At the LDA level, LaNiGa2 (No. 65) shows a density of states within about 0.2 eV of the Fermi level of 0.714 states/eV per atom.
At the PBE level, TaVCSi (No. 160) (at 10 gigapascals) shows a density of states within about 0.2 eV of the Fermi level of 0.894 states/eV per atom and a mean Fermi velocity of 3.464 10⁵ m/s.
According to PBEsol, MoGeSi (Cmcm) (-2% biaxial strain in the (010) plane) has a density of states within about 0.2 eV of the Fermi level of 0.159 states/eV per atom.
According to LDA, ReIrCu2N6 (No. 148) has a density of states within about 0.2 eV of the Fermi level of 0.601 states/eV per atom.
At the optB86b-vdW level, hexagonal close-packed Pt shows a density of states within about 0.2 eV of the Fermi level of 1.942 states/eV per atom and a mean Fermi velocity of 3.656 10⁵ m/s.
According to r2SCAN, Sb (No. 225) has a density of states within about 0.2 eV of the Fermi level of 0.681 states/eV per atom and a mean Fermi velocity of 14.20 10⁵ m/s.
At the LDA (VWN) level, ZrHf3Si4 (No. 6) shows a density of states within about 0.2 eV of the Fermi level of 0.236 states/eV per atom.
At the PBEsol level, ZrNbMo2N4 (No. 10) (under biaxial strain of +1.5% in the (001) plane) shows a density of states within about 0.2 eV of the Fermi level of 0.341 states/eV per atom, an energy relative to the unstrained cell of 9.237 meV/atom and a mean in-plane stress, positive in tension of 9.038 GPa.
According to PBE, K2ZrWO6 (P4/mmm) (+4.5% shear strain between [110] and [001]) has a density of states within about 0.2 eV of the Fermi level of 0.092 states/eV per atom.
According to r2SCAN, TiNbMo4 (No. 10) (at 3 gigapascals) has a density of states within about 0.2 eV of the Fermi level of 0.734 states/eV per atom.
According to r2SCAN, Fe2Co5 (No. 139) (under biaxial strain of -1.5% in the (001) plane) has a density of states within about 0.2 eV of the Fermi level of 0.784 states/eV per atom, a spin polarisation near the Fermi level of -65.88 % and a largest spin moment on one atom of 2.850 μB.
According to RPBE, MnFePd6 (No. 123) (under biaxial strain of +1.5% in the (001) plane) has a density of states within about 0.2 eV of the Fermi level of 0.700 states/eV per atom, a spin polarisation near the Fermi level of -20.25 % and a largest spin moment on one atom of 4.041 μB.
According to PBEsol, SnSi2Ge3 (No. 156) (at 2 gigapascals) has a density of states within about 0.2 eV of the Fermi level of 0.071 states/eV per atom.
According to PBEsol, Fe3Si (No. 221) (in the Fe3Ge lattice) has a density of states within about 0.2 eV of the Fermi level of 0.797 states/eV per atom, a mean Fermi velocity of 2.341 10⁵ m/s, a spin polarisation near the Fermi level of -66.25 % and a largest spin moment on one atom of 2.107 μB. Experimentally, unstrained Fe3Si (Fm-3m) has an ordered moment of 1.2 μB (for Fe).
At the PBEsol level, WMo2C3 (No. 187) (at 6 gigapascals) shows a density of states within about 0.2 eV of the Fermi level of 0.188 states/eV per atom.
At the PBEsol level, a two-dimensional structure of MoTe2 (uniaxial strain εyy = +0.75%, y in-plane and ⊥ shortest lattice vector) shows a density of states within about 0.2 eV of the Fermi level of 0.245 states/eV per atom.
According to PBE, MgSnAs2 (No. 160) (+3% [0001] uniaxial strain) (remark: doubtful) has a density of states within about 0.2 eV of the Fermi level of 0.090 states/eV per atom.
According to PBE, LaNi2B2C (I4/mmm) (on the lattice of LuNi2B2C) has a density of states within about 0.2 eV of the Fermi level of 0.497 states/eV per atom.
According to SCAN, Mn2Ni4ZnGe (No. 12) has a density of states within about 0.2 eV of the Fermi level of 0.396 states/eV per atom, a spin polarisation near the Fermi level of 2.85 % and a largest spin moment on one atom of 3.606 μB.
According to PBE, BaPt5 (No. 191) (under biaxial strain of -1.5% in the (0001) plane) has a density of states within about 0.2 eV of the Fermi level of 0.646 states/eV per atom, an energy relative to the unstrained cell of 6.445 meV/atom and a mean in-plane stress, positive in tension of -3.454 GPa.
According to r2SCAN, WSn2S6 (No. 164) has a density of states within about 0.2 eV of the Fermi level of 0.176 states/eV per atom.
At the WC level, LiMg2Ga (Fm-3m) shows a density of states within about 0.2 eV of the Fermi level of 0.276 states/eV per atom and a mean Fermi velocity of 6.772 10⁵ m/s.
At the SCAN level, Fe2CoNi (P2/m) shows a density of states within about 0.2 eV of the Fermi level of 0.712 states/eV per atom, a mean Fermi velocity of 3.648 10⁵ m/s, a spin polarisation near the Fermi level of -63.35 % and a largest spin moment on one atom of 2.757 μB.
According to PBEsol, Pd2Pt3 (No. 166) (in the Pd2Ni3 lattice) has a density of states within about 0.2 eV of the Fermi level of 1.397 states/eV per atom.
At the PBE+D3(BJ) level, GaNbSe4 (No. 10) (under biaxial strain of -0.8% in the (100) plane) shows a density of states within about 0.2 eV of the Fermi level of 0.332 states/eV per atom, an energy relative to the unstrained cell of 0.791 meV/atom and a mean in-plane stress, positive in tension of -0.770 GPa.
At the PBE level, Au3Ag3Sn2 (No. 25) shows a density of states within about 0.2 eV of the Fermi level of 0.271 states/eV per atom.
At the PBE level, TiSi (Cmmm) shows a density of states within about 0.2 eV of the Fermi level of 0.566 states/eV per atom and a mean Fermi velocity of 4.461 10⁵ m/s.
According to LDA, A15 V3Si (No. 223) (under biaxial strain of -0.5% in the (111) plane) has a density of states within about 0.2 eV of the Fermi level of 1.543 states/eV per atom.
According to PBE, alpha-ZrSi (No. 62) (under biaxial strain of -0.75% in the (010) plane) has a density of states within about 0.2 eV of the Fermi level of 0.262 states/eV per atom, an energy relative to the unstrained cell of 1.686 meV/atom and a mean in-plane stress, positive in tension of -2.094 GPa.
At the r2SCAN level, MnFe2 (No. 164) shows a density of states within about 0.2 eV of the Fermi level of 0.822 states/eV per atom, a spin polarisation near the Fermi level of 46.83 % and a largest spin moment on one atom of 2.457 μB.
According to PBE, PbSiCSn (Pmm2) (on the lattice of GeSiCSn) has a density of states within about 0.2 eV of the Fermi level of 0.272 states/eV per atom.
At the WC level, LaMn2Ge2 (No. 139) shows a density of states within about 0.2 eV of the Fermi level of 0.683 states/eV per atom, a spin polarisation near the Fermi level of -34.22 % and a largest spin moment on one atom of 2.151 μB. Measurements on LaMn2Ge2 (I4/mmm) find an ordered moment of 3 μB (for Mn, 2 K, neutron diffraction).